Calculated properties

cubic ZrO2 (Fm-3m) (at 1.5 GPa) was studied in rigid-ion Morse (force field), where its cell volume per atom equals 11 Å^3/atom. When ZrO2 (Fm-3m) at ambient pressure is measured, the volume is 11.34 Å³/atom (diffraction). Within SevenNet-l3i5 (machine-learned potential), MgCdO$_{2}$ (P4/mmm) is found to have a cell volume per atom of 12 Å^3/atom.